First-principles data

[LDA] SrBi4O6Br2 [I4/mmm]: mean density of states in a window of roughly ±0.4 eV centred on EF = 0.179 states/eV per atom
[r²SCAN] Mg2Cd3InCu2 [C222]: volume per atom = 18.3 Å³/atom
[r2SCAN+D3(BJ)] GaS [R-3m], at 1 GPa: volume per atom = 20.9 Å³/atom [observed: GaS (P63/mmc) at ambient pressure: volume 21.57 Å³/atom (diffraction)]
[r²SCAN] Cs2Na2HfS4 [C222]: orientationally averaged effective hole mass (harmonic average) = 1.840 m_e
[PBEsol] MnTe [P63/mmc]: volume per atom = 21.5 Å³/atom [observed: volume 24.89 Å³/atom (diffraction)]
[LDA] Hf3In2 [R-3m], at 1 GPa: volume per atom = 20.3 Å³/atom
[r²SCAN] Sc3As2Se [C2/c]: volume per atom = 20.5 Å³/atom
[GW (G₀W₀@HSE06)] Sc2MoO6 [I-42m]: theoretical direct band gap = 5.605 eV
[rev-vdW-DF2] InPS [C2/m]: K0 = 21 GPa
[HSE12] GaAl3N2P2 [P3m1], +1.5% biaxial strain in the (11-20) plane, other dimensions held: theoretical band gap = 0.21 eV
[vdW-DF-C09] CaS2 [Pa-3]: conduction-band effective mass = 1.69 m_e
[HSE06] Ni2CrAl3O8 [R-3m]: theoretical band gap = 3.64 eV
[r2SCAN+D3(BJ)] C5H3I2N [Fmm2]: theoretical direct band gap = 3.643 eV
[rMS-RPBEl] PuSi2 [P6/mmm] (remark: not the ground state): volume per atom = 17.9 Å³/atom [observed: PuSi2 (I41/amd): volume 17.99 Å³/atom (diffraction)]
[MACE-MPA-0 (machine-learned potential)] Ce2O2Cl5 [Cmmm]: K0 = 27 GPa
[PET-OMAD-S (machine-learned potential)] CaIn2SrCl6 [R3]: K0 = 20 GPa
[PET-OMAD-S (machine-learned potential)] Al2Ga6P2Sb5As [Cm]: θD from the mean sound velocity = 279.1 K
[LAK] Na2SiAsP [Ima2]: theoretical band gap = 1.28 eV
[DD-PBE0] N [P6_3/mmc], at 0.5 GPa: theoretical band gap = 13.94 eV [observed: N2 (Pa-3): optical gap 8.5 eV (film, 6 K, VUV absorption)]
[r2SCAN+rVV10] C2H6Br5SeTa [Cmc2_1], +1.6% biaxial strain in the (100) plane: theoretical band gap = 2.27 eV
[PBEsol] DyNi2Pb [Fm-3m]: density ρ = 12.00 g cm⁻³, mean nearest-neighbour distance = 2.797 angstrom, unit cell dimension a = 6.460 angstrom, average distance from the Ni site to its 8 nearest neighbors = 2.797 angstrom
[r²SCAN] Ti4InSnC2 [P-6m2]: unit cell dimension a = 3.148 angstrom, c-axis lattice parameter = 13.93 angstrom, density ρ = 6.237 g cm⁻³, mean nearest-neighbour distance = 2.343 angstrom
[SevenNet-l3i5 (machine-learned potential)] Fe4Pt6CoNi [P4/mmm], at 6 GPa: volume per atom = 13.3 Å³/atom
[MS-B86bl] HfPd4Al3 [R-3m], -2% biaxial strain in the (0001) plane: theoretical band gap = 0.00 eV